Computed values

Compound & Symmetry & Method & Result & measured \\
\hline
CoSbTe & Pmn2$_1$, no. 31 & r2SCAN & energy released in the reaction with solid sulfur 0.72 eV per S atom; relative mass increase Δm/m$_0$ for the first S uptake step 12.3 % & - \\
barium ruthenium oxide Ba$_2$RuO$_6$ & P2$_1$/c, no. 14 & r2SCAN & ΔH$_f$ -1.93 eV per atom & - \\
strontium copper technetium oxide Sr$_7$Cu$_4$Tc$_6$O$_{21}$ & P2/c, no. 13 & r²SCAN+U & elastic shear modulus 59 GPa; Young's modulus of elasticity 156 GPa & - \\
copper cobalt iron oxide CuCo$_2$FeO$_5$ & C2/m, no. 12 & r²SCAN+U & mean atomic volume 10.2 Å^3/atom & - \\
yttrium niobium carbide YNb$_3$C$_3$ & C2/m, no. 12 & r2SCAN & mass per unit volume 6.84 g cm⁻³; energy above the lowest-energy combination of other phases 32 meV/atom; atomisation energy per atom 7.22 eV per atom; total DOS at the Fermi energy 0.34 per eV per atom & - \\
Mo-Fe-Be compound Mo$_2$FeBe$_2$ & P4/mbm, no. 127 & r2SCAN & ΔH$_f$ -0.10 eV per atom & - \\
KNa2Sb & Fm-3m & HSEsol & mean atomic volume 28.1 Å^3/atom & - \\
Zn3Ge3N2 & P1 & the learned potential PET-MAD, at its own relaxed structure and not DFT's & equilibrium volume predicted by a machine-learned interatomic potential 14.84 Å^3/atom; MLFF-predicted E$_{form}$ after MLFF relaxation -0.028 eV per atom; energy relative to competing phases from a machine-learning potential at its own optimized geometries 145 meV/atom & - \\
Co2Ga3 & P4 & r2SCAN & mean atomic volume 13.8 Å^3/atom & - \\
magnesium molybdenum oxide Mg$_4$Mo$_2$O$_9$ & C2/c, no. 15 & r²SCAN+U & ΔH$_f$ -2.55 eV per atom & - \\
cobalt platinum oxide Co$_3$Pt$_2$O$_7$ & P3, no. 143 & r2SCAN & ΔH$_f$ -0.98 eV per atom & - \\
Ti5CN4 & I4/m & r2SCAN & elastic shear modulus 203 GPa; Young's modulus of elasticity 494 GPa & Ti5CN4 (alloy, Fm-3m): Young's modulus 451 GPa (298 K, sound velocity) \\